First-principles data

crystal & space group & system & method & remark & result & measured \\
\hline
(100)-oriented In$_{5}$Sb$_{4}$Bi surface & #44 & 4.7 Å film & GGA-PBEsol & - & average nearest-neighbour interatomic distance 2.797 angstrom; film thickness t from the outermost nuclear positions 3.251 angstrom; separation of the closest pair of atoms 2.784 angstrom & - \\
Mo$_{2}$SeTe$_{3}$ & #156 & neutral selenium-site vacancy (V$_{Se}$), 24-atom cell & LDA & - & calculated energy separation between the highest filled and lowest empty states 0.000 eV & - \\
MgHf$_{2}$O$_{5}$ & #63 & - & MACE-MPA-0 (machine-learned potential) & - & atomic volume 14 Å^3/atom & - \\
Sb2SeTe2 & Pm & sheet, 3 layers & HSE06@PBE & - & calculated E$_{g}$ (direct) 0.423 eV & bulk Sb2SeTe2 (R-3m): band gap 0.34 eV (296 K, optical transmission) \\
(110)-oriented NbC surface & #216 & 8.5 Å film & GGA-PBE & - & mean density of states in a window of roughly ±0.2 eV centred on E$_{F}$ 0.422 states/eV per atom & - \\
SbPO$_{4}$ & #11 & two-dimensional (2D) nanosheet, 2 layers & PBE+D4 & - & E$_{vac}$ − E$_{CBM}$ 2.8 eV & - \\
TaNb$_{5}$N$_{6}$ & #25 & - & GGA-PBE & - & unit-cell parameter a 2.953 angstrom; unit cell dimension b 8.643 angstrom; unit-cell parameter c 5.116 angstrom & - \\
Sc2InAl2N5 & Imm2 & - & SevenNet-0 (machine-learned potential) & - & enthalpy of formation -1.1 eV per atom & - \\
(100)-oriented Sc$_{2}$AlN$_{3}$ surface & #36 & 16.0 Å film & LDA & - & calculated E$_{g}$ (direct) 0.871 eV & - \\
Sn$_{4}$SiGe$_{3}$ & #156 & indium on the tin site (In$_{Sn}$) (next to 3 Ge and 1 Sn), under +3% of biaxial strain in the (0001) plane (on the ordered crystal's own axes), 6.25% In & RPBE+D3 & - & mean density of states in a window of roughly ±0.4 eV centred on E$_{F}$ 0.157 states/eV per atom & - \\
(001)-oriented Ni$_{2}$Cu$_{3}$ surface & #71 & 18.6 Å film & vdW-DF-C09 & - & surface energy γ 2.5 J/m^2 & - \\
(100)-oriented ZrO$_{2}$ surface & #137 & 7.2 Å film & r²SCAN & - & average nearest-neighbour interatomic distance 2.016 angstrom; film thickness t from the outermost nuclear positions 5.670 angstrom; separation of the closest pair of atoms 2.001 angstrom & - \\
(11$\bar{2}$0)-oriented TaNbC$_{2}$ surface & #187 & 4.6 Å film & MACE-MPA-0 (machine-learned potential) & - & surface energy γ 2.3 J/m^2 & - \\
2H-WSSe & - & two-dimensional (2D) nanosheet, 2 layers & LDA & doubtful & E$_{vac}$ − E$_{CBM}$ 3.6 eV & - \\
(100)-oriented GeSi$_{2}$C$_{2}$Sn surface & #119 & 5.2 Å film & GGA-PBEsol & doubtful: the cells may differ in a second way, such as a distortion that only some of them made, so their differences needn't come from the stated change & electron work function 5.0 eV & - \\
Au$_{3}$PS$_{3}$ & #161 & - & GGA-PBEsol & - & atomic volume 20 Å^3/atom & - \\
Hf$_{6}$ZrTiN$_{8}$ & #225 & - & WC & doubtful: it includes the strain energy of another functional's geometry & formation energy referenced to the Pm$\bar{3}$m phases of Hf$_{3}$ZrN$_{4}$ and Hf$_{3}$TiN$_{4}$ -2.016 meV/atom & - \\
(100)-oriented Al$_{3}$As$_{2}$Bi surface & #119 & 4.2 Å film & GGA-PBEsol & - & surface energy γ 0.5 J/m^2 & - \\
SnGe$_{2}$ & #156 & boron on the germanium site (B$_{Ge}$) (next to 4 Ge), 1 in 16 & LDA & - & substitutional energy 1.4 eV & - \\
InGaAl2O6 & R3, rhombohedral & - & GGA-PBE & - & average electron effective mass 0.29 mₑ & - \\
alpha-Ga$_{4}$GeO$_{8}$ & - & zinc on the gallium site (Zn$_{Ga}$) (6-fold site), 1 in 8 & revPBE & - & M$_{tot}$ per cell 1 μB; largest atomic spin magnetic moment 0.181 μB & - \\
AcH$_{2}$ & #225 & nitrogen on the hydrogen site (N$_{H}$), 1 in 32 & r²SCAN & - & substitutional energy -1.1 eV & - \\
SnGeSi$_{4}$O$_{12}$ & #5 & - & GGA-PBE & doubtful: it includes the strain energy of another functional's geometry & formation energy referenced to the C2 phases of GeSi$_{2}$O$_{6}$ and SnSi$_{2}$O$_{6}$ 2.220 meV/atom & - \\
PtNiAl2 & P21 & (100) surface, 14.2 Å film & GGA-PBEsol & - & mean density of states in a window of roughly ±0.2 eV centred on E$_{F}$ 0.273 states/eV per atom & - \\